Calculations on hexagonal hafnium diboride with PBE yield an energy of formation of -1.01 eV/atom. In experiments on it, the formation enthalpy is -336.1 kJ/mol (298 K). Calculations on PdCl2 [P21/c] with r²SCAN+rVV10 yield an energy of formation of -0.64 eV/atom. As measured, PdCl2 (phase not stated) has a formation enthalpy of -0.5925 eV/atom (298 K). With r2SCAN, we obtain for Zn2TcO4 [P4122] an energy of formation of -1.63 eV/atom. Calculations on tetragonal KNi2F6 [P4/mmm, No. 123] with r²SCAN+U yield an energy of formation of -2.29 eV/atom. With r²SCAN+D3, we obtain for orthorhombic NaAlSi5 [Cmc21, No. 36] an energy of formation of 0.00 eV/atom. With r2SCAN, we obtain for triclinic Pa3Mn2 [P-1, No. 2] an energy of formation of 0.13 eV/atom. Calculations on tetragonal CmVO4 [I41/amd, No. 141] with r2SCAN yield an energy of formation of -3.17 eV/atom. Calculations on ScHfIr8 [Amm2] with r2SCAN yield an energy of formation of -0.59 eV/atom. Calculations on cubic PtP4F12 [I-43m, No. 217] with r²SCAN+D4 yield an energy of formation of -2.48 eV/atom. Calculations on KNaMgH4 [I4mm] with HSE06 yield an energy of formation of -0.24 eV/atom. With r²SCAN+U, we obtain for trigonal FeGeOsO6 [P312, No. 149] an energy of formation of -1.52 eV/atom. Calculations on monoclinic Lu2ZrS4 [P2/m, No. 10] with r2SCAN yield an energy of formation of -2.10 eV/atom. With r2SCAN, we obtain for triclinic Mo3S4 [P-1, No. 2] an energy of formation of -0.76 eV/atom. With r2SCAN, we obtain for NiPt2Al2 [P4/m] an energy of formation of -0.78 eV/atom. With r2SCAN, we obtain for NaGa2H7 [C2/c] an energy of formation of -0.04 eV/atom. Calculations on Pb2VTcO6 [Cc] with r²SCAN+U yield an energy of formation of -1.78 eV/atom. Calculations on Ti5Nb8 [I4/m] with PBE yield an energy of formation of 0.05 eV/atom. Calculations on tetragonal U2Mo [I4/mmm, No. 139] with PBE yield an energy of formation of 0.08 eV/atom. Calculations on orthorhombic calcium metaniobate [Pbcn, No. 60] with HSE06 yield an energy of formation of -2.97 eV/atom. Experimentally, CaNb2O6 (Pbcn) has a formation enthalpy of -2664 kJ/mol (powder, 298.15 K). Calculations on monoclinic NbSe2Cl2 [C2/m, No. 12] with r2SCAN yield an energy of formation of -1.13 eV/atom. With r²SCAN+rVV10, we obtain for monoclinic SnPSeS2 [Pc, No. 7] an energy of formation of -0.38 eV/atom. Calculations on orthorhombic KNiAlF6 [Imma, No. 74] with r²SCAN+rVV10 yield an energy of formation of -3.20 eV/atom. Calculations on triclinic Rb3RuO4 [P-1, No. 2] with r2SCAN yield an energy of formation of -1.40 eV/atom. With r²SCAN+U, we obtain for monoclinic CuMnF4 [P2/c, No. 13] an energy of formation of -2.36 eV/atom. Calculations on cubic Ti3Ga [Pm-3m, No. 221] with r2SCAN yield an energy of formation of -0.33 eV/atom. Calculations on tetragonal Ta4Os4Rh [I4/mmm, No. 139] with PBE yield an energy of formation of -0.14 eV/atom. With r²SCAN+rVV10, we obtain for rhombohedral AlCrO3 [R3c, No. 161] an energy of formation of -2.90 eV/atom. Calculations on LiCo2O4 [P2/c] with r²SCAN+U yield an energy of formation of -1.35 eV/atom. Calculations on ReCl5 [C2/c] with r²SCAN+rVV10 yield an energy of formation of -0.83 eV/atom. In experiments on ReCl5 (P21/c), the formation enthalpy is -373 kJ/mol (298 K). With r2SCAN, we obtain for Ti3TlN [Pm-3m] an energy of formation of -0.86 eV/atom. With r²SCAN+U, we obtain for Fe7O9 [C2/m] an energy of formation of -1.55 eV/atom. With PBE, we obtain for K2PdP2 [Immm] an energy of formation of -0.39 eV/atom.